[r²SCAN] half-Heusler ZrPdSn: e_33,max = 0.12 C m⁻², highest longitudinal piezoelectric charge constant = 0.9 pC/N, g_33,max = 4.6 mV m/N, largest shear piezoelectric strain constant = 1.6 pC/N, hydrostatic charge constant (d_h) = 0.0 pC/N, max. k_t² = 0.0 %
[r²SCAN] Sc2SnO2 in I4/mmm: ρ_calc = 4.68 g cm⁻³, energy above the lowest-energy combination of other phases = 82 meV per atom, cohesive energy = 6.08 eV per atom, electronic density of states at the Fermi level N(E_F) = 0.17 per eV per atom
[r²SCAN] SrCa2Sb2 in P-3m1: formation energy per atom = -1.3 eV per atom
[r²SCAN] ordered Ga₀.₅Al₀.₅As₀.₅P₀.₅ in Cc, #9: atomic volume = 22 Å3/atom
[HSE06] BiSiTe₃ in P-31m, #162: theoretical electronic band gap = 1.2 eV [measured: BiSiTe3 (R-3): band gap = 0.25 eV (infrared absorption edge)]
[r2SCAN+rVV10] AgCuSe₂(100) surface in C2/m, #12: surface formation energy = 0.4 J/m²
[HSE06] ThP₂S₆ in P4₂/m, #84: theoretical E_g (direct) = 3.60 eV, ρ_calc = 3.27 g cm⁻³, energy above the lowest-energy combination of other phases = -26 meV per atom
[r2SCAN+DMFT at 600 K] lithium ruthenate in C2/m, #12: magnetic-ion contribution to the states at the poorer edge of the DMFT gap (0 if there is no gap or a wide band sets it) = 0.00 %
[r²SCAN] VW₃ in Fm-3m, #225: shear modulus μ = 125 GPa, modulus of elasticity in tension = 329 GPa
[r2SCAN+rVV10] ordered AgIn₀.₅Ga₀.₅Te₂ in I-4, #82: theoretical electronic band gap = 0.7 eV [measured: AgIn0.5Ga0.5Te2 (alloy, I-42d): band gap = 1.14 eV (film, optical absorption)]
[HSE06] wolframite-type ScTaO4 in P2/c: theoretical E_g (direct) = 5.83 eV, theoretical band gap including spin-orbit coupling = 5.82 eV
[r2SCAN+U+rVV10] Ba₂La₄CuPtO₁₀ in Cmmm, #65: theoretical electronic band gap = 1.8 eV
[r²SCAN] Ta₃GaN in Pm-3m, #221: atomic volume = 15 Å3/atom
[r2SCAN+rVV10] CsLi₂Sb in Pmmn, #59: atomic volume = 31 Å3/atom
[HSE06] zinc-blende boron phosphide: theoretical E_g (direct) = 4.34 eV [measured: BP (F-43m): smallest direct gap = 4.25 eV (film, photo- and electroreflectance)]
[r2SCAN+rVV10] MgCdSn2As4 in I-4: formation energy per atom = -0.3 eV per atom
[r²SCAN] Ca₃HgBi₂(01-13) surface in P-3m1, #164: surface formation energy = 0.5 J/m²
[r²SCAN] PuRhB₄ in Pbam, #55: atomic volume = 10 Å3/atom
[r2SCAN+rVV10] Ca6SnO8 in Fm-3m, no spin: B_0 = 111 GPa
[r²SCAN] Cu2Cr3SbS8 in R-3m: formation energy per atom = -0.8 eV per atom
[LDA] Mo2GaC MAX phase in P63/mmc: shear modulus μ = 106 GPa, modulus of elasticity in tension = 274 GPa
[r²SCAN] AgAlGeTe₄(100) surface in I-4, #82: surface formation energy = 0.4 J/m²
[r²SCAN] Pr2Mn3CoGe4 in P-4m2 (remark: 4f moments left out): max. atomic moment = 3.75 μ_B, magnetization = 0.28 T, magnitude of the spin polarization at the Fermi level = 1 %, min(E_non-FM) − E_FM = -85 meV per magnetic atom
[AMSET (on r2SCAN's bands)] ordered Cd₀.₅Zn₀.₅Te in I-42d, #122: electron mobility (μ_e) of the cell's absorber = 673.6 cm² V⁻¹ s⁻¹, hole mobility in the cell = 57.7 cm² V⁻¹ s⁻¹
[r²SCAN] Sc7Ge2Te2 in C2/m: theoretical electronic band gap = 0.0 eV
[PBEsol+DMFT at 600 K] pyrochlore Lu2V2O7 in Fd-3m: magnetic-ion contribution to the states at the poorer edge of the DMFT gap (0 if there is no gap or a wide band sets it) = 85 %
[r²SCAN] lead hexafluorosilicate(01-12) surface in R-3, #148: ionization energy = 8.6 eV
[r²SCAN] Ba₂LaFe₃O₉(02-21) surface in P-3m1, #164 (remark: may be polar): surface formation energy = 1.0 J/m²
[r²SCAN] B2 ScIr: net magnetization = 0.0 Bohr magnetons per atom
[r²SCAN] pyrochlore Tl₂Pt₂O₇: formation energy per atom = -0.9 eV per atom
[r²SCAN] Ca₂TiO₄ in I4/mmm, #139: max. atomic moment = 0.33 μ_B, magnetization = 0.00 T, magnitude of the spin polarization at the Fermi level = 100 %, min(E_non-FM) − E_FM = 29 meV per magnetic atom
[AMSET (on r2SCAN's bands)] YAlSe₃ in Pm, #6, light: 520, lifetime: 1, gap: G0W0, bands: semilocal: electron mobility (μ_e) of the cell's absorber = 16.2 cm² V⁻¹ s⁻¹, hole mobility in the cell = 5.9 cm² V⁻¹ s⁻¹